Calculated properties

When V5Co (Cmmm) is calculated with r2SCAN meta-GGA, the d_max from Co to its first coordination shell is 2.547 Å.
When CdHg3Te4 (I-42m) is calculated with vdW-DF3-opt1, the atomic volume is 35.2 Å^3/atom.
We ran SevenNet-l3i5 (machine-learned potential) on Ni7Si (Fm-3m) (uniaxial strain ∥ [111]: +2.4%) and found that its strain energy per atom is 5.080 meV atom⁻¹ and its uniaxial stress (tension positive) is 6.269 GPa.
When AlSc2YN4 (C2/m) is calculated with PET-OMat-S (machine-learned potential), the bulk modulus is 183 GPa.
When Pb4Cu2VZr (P4mm) is calculated with DFT (PBEsol), the computed band gap is 0.00 eV.
When ReSSe (Pm) is calculated with DFT-LDA, the computed band gap is 0.00 eV. Experiment gives ReSSe (alloy, P-1) an optical gap of 1.39 eV (exciton peak in optical absorption).
When SnIn2MnO6 (R3) ((10-10) in-plane biaxial strain of +3%) is calculated with DFT (PBEsol), the electronic density of states near the Fermi level (within about 0.2 eV) is 0.186 states/eV per atom, the spin polarisation of the electronic states near the Fermi level is 92.20 %, the highest spin moment of any atom is 4.364 Bohr magnetons, the strain energy per atom is 13.69 meV atom⁻¹ and the half-trace of the in-plane stress tensor (compression negative) is 6.116 GPa.
We ran PET-OMAD-S (machine-learned potential) on B4NP2As (Pm) and found that its Voigt–Reuss–Hill shear modulus is 138.6 GPa, its VRH Young's modulus is 329.8 GPa, its Poisson's ratio ν_H in the Hill approximation is 0.190, its empirical-model Hv is 20.93 GPa, its polycrystalline longitudinal sound velocity is 9.704 km/s and its transverse wave speed c_T in a polycrystalline solid is 6.006 km/s.
When PtCo2SiO4 (Fmm2) is calculated with HSE06 hybrid DFT, the mass per unit volume is 6.890 g/cc, the average nearest-neighbor distance is 1.791 Å, the unit cell dimension a is 6.425 Å, the b-axis length is 6.747 Å, the cell parameter along the c axis is 9.007 Å and the ⟨d_NN⟩ (Pt site, 2-fold coordination) is 2.016 Å.
When V4CoSe8 (C2/m) is calculated with r2SCAN meta-GGA, the electronic density of states near the Fermi level (within about 0.4 eV) is 0.434 states/eV per atom, the spin polarisation of the electronic states near the Fermi level is 83.49 % and the highest spin moment of any atom is 1.660 Bohr magnetons.
When tetragonal perovskite RuSrO3 (I4/mcm) ((100) in-plane biaxial strain of +2.4%) is calculated with DFT (PBEsol), the electronic density of states near the Fermi level (within about 0.2 eV) is 0.512 states/eV per atom, the spin polarisation of the electronic states near the Fermi level is -20.58 %, the highest spin moment of any atom is 1.205 Bohr magnetons, the strain energy per atom is 11.56 meV atom⁻¹ and the half-trace of the in-plane stress tensor (compression negative) is 6.549 GPa. Experiment gives unstrained RuSrO3 (Pnma) an ordered moment of 1.4 μB (for Ru, neutron powder diffraction).
When ordered Mo0.5W0.5C (P-6m2) is calculated with DFT (PBEsol), the Debye temperature derived from elastic moduli is 719.4 K.
When Sn2Ru (P4/mmm) is calculated with SCAN, the electronic density of states near the Fermi level (within about 0.2 eV) is 0.481 states/eV per atom and the mean Fermi speed is 2.734 10⁵ m/s.
We ran SevenNet-0 (machine-learned potential) on CrMn4Si3 (I4/mcm) and found that its atomic volume is 11.8 Å^3/atom.
We ran DFT (PBEsol) on In3GaP2As2 (Amm2) and found that its formation enthalpy is -0.21 eV/atom.
We ran r2SCAN meta-GGA on NaMnAsO4 (I-4) (remark: doubtful) and found that its orientationally averaged effective hole mass (harmonic average) is 5.438 m_e.
We ran DFT (PBEsol) on Al2ZnCu3 (Imma) and found that its atomic volume is 12.7 Å^3/atom.
We ran r2SCAN meta-GGA on CuCaO2 (Pmmn) and found that its atomic volume is 11.6 Å^3/atom.
We ran HSE06 hybrid DFT on Bi2PbBa (Cmcm) and found that its computed band gap is 0.00 eV.
We ran DFT (PBEsol) on Rb2TeCl4I2 (I4/m) and found that its lowest zone-center optical phonon frequency (negative if imaginary) is 29.46 cm^-1, its average ε_∞ is 3.940, its long-wavelength index of refraction (isotropic average) is 1.985 and its n_e − n_o is 0.296.
We ran SevenNet-l3i5 (machine-learned potential) on SrPdF6 (R-3) and found that its bulk modulus is 22 GPa.
We ran HSE06 hybrid DFT on In2O3 (Cmc21) ((001) in-plane biaxial strain of +1.5%) and found that its atomic volume is 19.9 Å^3/atom. When unstrained In2O3 (R-3c) is measured, the volume is 12.61 Å³/atom (diffraction).
We ran r2SCAN meta-GGA on In5Cu3Co2 (P3m1) (pressurized to 12 GPa) and found that its volumetric change is -11.65 %.
When Cu4SrSb4 (I4/m) is calculated with DFT (PBEsol), the mass per unit volume is 7.121 g/cc, the average nearest-neighbor distance is 2.571 Å, the unit cell dimension a is 9.107 Å, the cell parameter along the c axis is 4.660 Å and the ⟨d_NN⟩ (Cu site, 4-fold coordination) is 2.639 Å.